DFT results

With PBEsol, we obtain for HfAu2In [Fm-3m] a formation energy of -0.44 eV/atom.
With AM05, we obtain for hafnium [P6/mmm] an elastic Debye temperature of 259.8 K. In the lab, Hf (phase not stated) shows a Debye temperature of 252 K (mostly from low-temperature calorimetry).
With PBE, we obtain for AuCuSn2 [P-3m1] a volume of 21.5 Å³/atom.
Calculations on α-ThSi2-type calcium disilicide with MACE-MPA-0 (machine-learned potential) yield an energy relative to the R-3m structure of 41.37 meV/atom.
Calculations on Al2BAs3 [I-4m2] (biaxially strained by -1.5% in the (110) plane, cell otherwise fixed) with LDA yield an energy relative to the unstrained cell of 6.047 meV/atom and a mean in-plane stress, positive in tension of -3.393 GPa.
With r2SCAN, we obtain for tetragonal silicon disulfide [I-42d] ((001) biaxial strain, ε = -4.5%) an energy relative to the unstrained cell of 7.526 meV/atom and a mean in-plane stress, positive in tension of -1.173 GPa.
Calculations on rock-salt lithium bromide with HSE06@PBE yield a theoretical smallest direct gap of 6.293 eV. In experiments on it, the band gap is 7.6 eV (rock salt, mostly low-temperature values).
With PBE, we obtain for Na2Te [Fm-3m] (-2.4% biaxial strain in the (001) plane) a mean electron effective mass of 0.22 m_e.
Calculations on c-boron arsenide (biaxially strained by +2.4% in the (111) plane, cell otherwise fixed) with PBEsol yield a mean distance to the nearest neighbour of 2.078 Å, a shortest distance from B to its first shell of neighbours of 2.078 Å and a longest distance from B to its first shell of neighbours of 2.108 Å.
With AM05, we obtain for rock-salt SnSb [Fm-3m] a density of states within about 0.4 eV of the Fermi level of 0.476 states/eV per atom.
Calculations on RhPtNiAl3 [P4mm] with PBE (remark: doubtful: it includes the strain energy of another functional's geometry) yield a formation energy of -0.86 eV/atom.
Calculations on Ti3CN2 [P-3m1] with PET-MAD-S 1.6 (machine-learned potential) yield a formation energy of -1.71 eV/atom.
With PBEsol, we obtain for AgPd [P4/mmm] (at the lattice parameters of PdZn) (remark: doubtful) a density of states within about 0.2 eV of the Fermi level of 0.570 states/eV per atom.
With PBEsol, we obtain for ScGaAlN3 [P3m1] a theoretical smallest direct gap of 2.002 eV.
With PBEsol, we obtain for AlCuRu2 [I-4m2] a bulk modulus of 229 GPa.
Calculations on Al5CuMoW [P4/mmm] with PBEsol yield a theoretical band gap of 0.00 eV.
With AM05, we obtain for wurtzite zinc telluride [P6_3mc] ((0001) biaxial strain, ε = -1.2%) an energy relative to the unstrained cell of 2.730 meV/atom.
With WC, we obtain for δ′-Al3Li a density of states within about 0.2 eV of the Fermi level of 0.322 states/eV per atom and a mean Fermi velocity of 11.55 10⁵ m/s.
Calculations on L12 scandium trialuminide with PBEsol yield a lattice constant a of 4.074 Å, a density of 3.092 g/cm³, a mean distance to the nearest neighbour of 2.881 Å and a mean distance from Al to its 12 nearest neighbours of 2.881 Å. In the lab, it shows a = 4.103 Å (L12 ordered cubic, 300 K) and a density of 3.032 g/cm³ (X-ray density).
With r2SCAN, we obtain for hexagonal tungsten carbide a resistivity from phonons at 300 K (in the basal plane) of 12.93 μΩ cm, a resistivity from phonons at 300 K (along c) of 12.65 μΩ cm, an electron-phonon coupling constant λ of 0.159 and an electrons' mean free path at 300 K of 25.12 nm. Experiment gives it a resistivity of 19.2 μΩ cm (WC type).
Calculations on lithium oxide [Fm-3m] with WC yield a lowest optical phonon at the zone centre (negative if imaginary) of 426.1 cm⁻¹.
Calculations on Zn2CdS3 [I-4m2] with revPBE yield a mean electron effective mass of 0.17 m_e.
With PBEsol, we obtain for hexagonal nickel selenide a density of states within about 0.2 eV of the Fermi level of 0.624 states/eV per atom, a mean Fermi velocity of 4.220 10⁵ m/s, a shear modulus (Hill average) of 30.57 GPa, a Young's modulus (Hill average) of 85.40 GPa, an elastic constant C11 of 190.5 GPa and an elastic constant C12 of 129.7 GPa.
With PBEsol, we obtain for rock-salt calcium selenide [Fm-3m] a mean lattice thermal conductivity at 300 K of 14.97 W/(m K) and a mean lattice thermal conductivity at 300 K with a single isotope of each element of 16.29 W/(m K).